quadruple perovskite LaMn₃Cr₄O₁₂ by HSE06 => computed smallest direct gap 3.37 eV
Ni₂PdSnO₅ (No. 1) by r2SCAN+U+rVV10 => computed smallest direct gap 0.62 eV
DyAl₂PBr₆ (No. 13) by r2SCAN+rVV10 (remark: 4f levels left out) => computed smallest direct gap 3.28 eV
Cu₄PdO₅ (No. 84) by HSE06 => computed smallest direct gap 2.98 eV, ρ 6.55 g/cm³, E_compound − E_competing phases 0 meV atom⁻¹
Pt2O2(SeO3) (P21/m) by r2SCAN+rVV10 => computed smallest direct gap 1.20 eV
VO(PO₄) (No. 85) by HSE06 => computed smallest direct gap 3.37 eV
MgScCl₄ (No. 156) by HSE06 => computed smallest direct gap 1.45 eV
In6O8(O2) (P21/c) by r2SCAN => computed smallest direct gap 1.20 eV
Ba₃IrO₆ (No. 14) by HSE06 => computed smallest direct gap 2.07 eV
CrMoF₇ (No. 63) by r2SCAN+U+rVV10 => computed smallest direct gap 2.27 eV
NiSi(BO₃)₂ (No. 148) by r2SCAN+U => computed smallest direct gap 4.63 eV
MgGeO3 (C2/m) by HSE06 => computed smallest direct gap 5.52 eV; vs experiment: MgGeO3 (Pbca): optical gap = 5.68 eV (polycrystal, 295 K, diffuse reflectance)